DFT results

compound  space group  case  method  remark  highest Γ-point phonon frequency [cm⁻¹]  measured
antifluorite magnesium stannide  -  -  PBEsol  without LO-TO splitting  218  highest zone-centre phonon 221 cm⁻¹ (antifluorite, ceramic, 300 K, Raman spectroscopy)
cesium fluorosilicate  Fm3̄m  at the lattice parameters of Tl₂SiF₆  PBEsol  without LO-TO splitting  715  unstrained Cs2SiF6 (Fm-3m): highest zone-centre phonon 723 cm⁻¹ (powder, infrared absorption in Nujol mull)
cubic potassium niobium oxide  -  [111] axis strained by +2.4%, remaining dimensions unchanged  PBEsol  without LO-TO splitting  478  unstrained KNbO3 (cubic, Pm-3m): highest zone-centre phonon 815 cm⁻¹ (1180 K, LO3 mode, IR reflectance)
CuMgO₂  P6̄m2  -  PBEsol  without LO-TO splitting  556  -
CdF₄Sr  R3̄m  -  PBEsol  without LO-TO splitting  333  -
BiCl₆LiRb₂  P4/mmm  -  PET-MAD-S 1.6 (machine-learned potential)  without LO-TO splitting  259  -
PtS₂Se₂Sn  Pm  -  SevenNet-l3i5+D3(BJ) (machine-learned potential)  without LO-TO splitting  285  -
anatase titania  I4₁/amd  (110)-plane biaxial strain: -2%  PBEsol  without LO-TO splitting  635  unstrained TiO2 (anatase, I41/amd): highest zone-centre phonon 639 cm⁻¹ (powder, Raman)
Br₂PPb₂Rb  P6̄m2  (0001)-plane biaxial strain: -1%  RPBE  without LO-TO splitting  205  -
HfTiCN  P3m1  -  PBE  without LO-TO splitting  705  -
zinc-blende ZnS  F4̄3m  -3.6% (001) biaxial strain, out-of-plane dimension fixed  PBE  without LO-TO splitting  304  unstrained ZnS (F-43m): highest zone-centre phonon 277.5 cm⁻¹ (16 K, Raman scattering)
Cd2HgS2Se  Cm  -  MACE-MPA-0 (machine-learned potential)  without LO-TO splitting  254  -